Simulation summary

crystal & symmetry & case & experimental value & method & remark & result \\
\hline
Zn$_{3}$Ga$_{2}$Se$_{6}$ (zinc gallium selenide) & R3 & - & - & AM05 & - & calculated maximum gap around the Fermi energy 1.247 eV; calculated energy gap between occupied and unoccupied states 1.247 eV \\
A15 Ta$_{3}$Sn & - & Au at the Sn position (AuSn), 1 in 8 & - & PBEsol & - & energy of substitution 0.36 eV \\
Ag-Al compound AgAl & P6$_{3}$/m & - & AgAl (R-3m): volume 17.18 Å³/atom (diffraction) & PET-OMAD-S (machine-learned potential) & - & average volume per atom 17.6 Å3/atom \\
Pd-Au-Ni-Zn compound Pd$_{7}$AuNi$_{4}$Zn$_{4}$ & Immm & close pair & - & PET-OMat-S (machine-learned potential) & doubtful: the cells may differ in a second way, such as a distortion that only some of them made, so their differences needn't come from the stated change & pair association energy (negative favors association) -0.207 eV \\
MoCr3Rh4 & I4/mmm & (100) surface, 3.7 Å film & - & r2SCAN & not the ground state; doubtful & vacuum work function 4.69 eV \\
Ru-Pt-Ni-Al compound RuPtNi$_{3}$Al$_{3}$ & Amm2 & - & - & HSE06 & - & average volume per atom 12.4 Å3/atom \\
HfGeS & P4/nmm & (100) face, 5.4 Å film & - & r2SCAN & - & vacuum work function 4.43 eV \\
Au$_{3}$In$_{3}$Sb (gold indium antimonide) & R$\bar{3}$ & (0001) face, 11.2 Å film & - & PBEsol & doubtful & DOS within ~0.2 eV of E$_{F}$ 0.381 states/eV per atom \\